La2ScAlO6 (#148), substitutional Zn impurity at the Al site, 1 in 4; PBEsol; a 5.583 Å; unit-cell parameter c 13.40 Å; avg. dopant–NN distance (6 neighbors) 2.014 Å; relative change in volume per atom 1.278 %
Cd2AsI (#160); PBEsol; a 4.480 Å; unit-cell parameter c 22.55 Å
alumina (Al2O3) (#148); r2SCAN; a 4.800 Å; unit-cell parameter c 13.40 Å
laurionite-type HPbOBr; r2SCAN; a 7.432 Å; b-axis lattice constant 4.105 Å; unit-cell parameter c 10.08 Å; density ρ 6.569 g/cm^3; mean nearest-neighbour distance 1.786 Å; shortest interatomic distance d_min 0.971 Å; vs experimental value: a = 7.384, b = 4.089, c = 10.01 Å (Guinier powder X-ray diffraction, on the paper's own axes), density = 6.721 g/cm³ (rhombic (laurionite-type, bromolaurionite), single crystal, 292 K, printed as specific gravity)